{"formula": "Rb₃Cs₃Cd₆AsP₅", "sg": "P31m, #157", "xc": "DFT-HSE06", "lattice constant a [Å]": 7.718, "lattice constant c [Å]": 11.21, "density [g/cm³]": 4.476, "mean distance to the nearest neighbour [Å]": 2.968, "shortest distance from Cs to its first shell of neighbours [Å]": 3.853, "longest distance from Cs to its first shell of neighbours [Å]": 3.917}
{"formula": "Nb₃Sb", "sg": "Pm3̄n, #223", "xc": "PET-MAD-S 1.6 (machine-learned potential)", "volume [Å³ per atom]": 18.5, "expt.": "volume 18.19 Å³/atom (diffraction)"}
{"formula": "Ni₂InBi", "sg": "P4mm, #99", "xc": "PET-OMat-S (machine-learned potential)", "volume [Å³ per atom]": 18.2}
{"formula": "ordered Sn₀.₅Ge₀.₅", "sg": "Amm2, #38", "xc": "DFT-PBEsol", "density of states within about 0.2 eV of the Fermi level [states/eV per atom]": 0.383}
{"formula": "Nb₂InO₆", "sg": "C2/m, #12", "xc": "OFR2", "remark": "doubtful: it includes the strain energy of another functional's geometry", "formation energy [eV per atom]": -2.40}
{"formula": "CoSiPt₄", "sg": "Cmmm, #65", "xc": "AM05", "net magnetic moment [μB per atom]": 0.31}
{"formula": "W₂B₃", "sg": "Imm2, #44", "case": "(100)-plane biaxial strain: -0.5%", "xc": "DFT-PBEsol", "volume [Å³ per atom]": 9.6}
{"formula": "A15 triniobium tin", "sg": "Pm3̄n, #223", "case": "(110)-plane biaxial strain: -1%", "xc": "DFT-HSE06", "energy relative to the unstrained cell [meV/atom]": -6.032, "mean in-plane stress, positive in tension [GPa]": -0.720}
{"formula": "AgHgSI", "sg": "Pmma, #51", "case": "(001)-plane biaxial strain: +0.8%", "xc": "PET-OMat-S (machine-learned potential)", "energy relative to the unstrained cell [meV/atom]": 0.325, "mean in-plane stress, positive in tension [GPa]": 0.216}
{"formula": "La₂OsRu₂Ni", "sg": "C2/m, #12", "xc": "DFT-r2SCAN", "mean distance from the Os site to its 12 nearest neighbours [Å]": 2.930}
{"formula": "La₆In₂AlGe", "sg": "F222, #22", "xc": "DFT-PBEsol", "remark": "without LO-TO splitting", "highest zone-center phonon frequency [cm⁻¹]": 243}
{"formula": "D024 TiPt3", "sg": "P63/mmc", "xc": "SCAN", "density of states within about 0.4 eV of the Fermi level [states/eV per atom]": 0.517}
{"formula": "FeP4", "sg": "C2221", "xc": "r²SCAN+rVV10", "mean electron effective mass [electron masses]": 0.61}
{"formula": "InGaMgO4", "sg": "R3m", "case": "-1.6% biaxial strain in the (0001) plane", "xc": "DFT-PBEsol", "energy relative to the unstrained cell [meV/atom]": 5.423, "mean in-plane stress, positive in tension [GPa]": -4.593}
{"formula": "LiYbAu₂P₂", "sg": "P3̄m1, #164", "case": "cell parameters taken from LiYbCu₂P₂", "xc": "PET-OMat-S (machine-learned potential)", "elastic constant C11 [GPa]": 312.2, "elastic constant C12 [GPa]": 165.6, "elastic constant C13 [GPa]": 117.9, "elastic constant C33 [GPa]": 186.5, "elastic constant C44 [GPa]": 27.56}
{"formula": "C6H14O5", "sg": "C2", "case": "at 3 GPa", "xc": "rVV10", "volume [Å³ per atom]": 6.9}